V₄Pd₅Pt₃ intermetallic (C2, no. 5), +3% biaxial strain in the (001) plane by PBEsol → average volume per atom 14 Å3/atom
lanthanum iron germanide (La₃Fe₂Ge₂) (Immm, no. 71) by HSE06 → average volume per atom 23 Å3/atom
LaPt₂SbAs (P4/nmm, no. 129) by HSE12s → average volume per atom 21 Å3/atom
Hf₃IrCu₂Al₃ intermetallic (P6̄2m, no. 189), at 12 GPa by PBEsol → average volume per atom 15 Å3/atom
Sr₂Ca₂MgCdP₄ (Cm, no. 8), +2% uniaxial strain along [100] by r2SCAN → average volume per atom 25 Å3/atom
Ti₈Ru₃Cu₅ intermetallic (P4mm, no. 99) by HSE06 → average volume per atom 14 Å3/atom
fergusonite YNbO₄ (C2/c, no. 15), -0.75% biaxial strain in the (010) plane by PBEsol → average volume per atom 12 Å3/atom [experimental value: unstrained YNbO4 (C2/c): volume 12.22 Å³/atom (diffraction)]
lithium silver fluoride (Li₃AgF₆) (R3, no. 146) by PBEsol → average volume per atom 10 Å3/atom
La₂NBi (P4/nmm, no. 129) by PBEsol → average volume per atom 27 Å3/atom
Cd5HgS3Te3 (Cm), +0.8% biaxial strain in the (001) plane by Stillinger-Weber (force field) → average volume per atom 29 Å3/atom
titanium molybdenum germanide (TiMoGe) (Pnma, no. 62) by r2SCAN → average volume per atom 16 Å3/atom
face-centered cubic Ru, +1% biaxial strain in the (111) plane by LDA → average volume per atom 13 Å3/atom [experimental value: unstrained Ru (P63/mmc): volume 13.55 Å³/atom (diffraction)]
Hf₆GeAs₂ (P6̄, no. 174) by PBEsol → average volume per atom 19 Å3/atom
GeF₄ (I4̄3m, no. 217), at 2 GPa by HSE06+D3(BJ) → average volume per atom 14 Å3/atom
NbAu6Zn (P4/mmm) by HSE06 → average volume per atom 17 Å3/atom
tin platinum oxide (SnPtO₄) (Cmmm, no. 65), -0.75% biaxial strain in the (100) plane by r2SCAN+D3(BJ) → average volume per atom 11 Å3/atom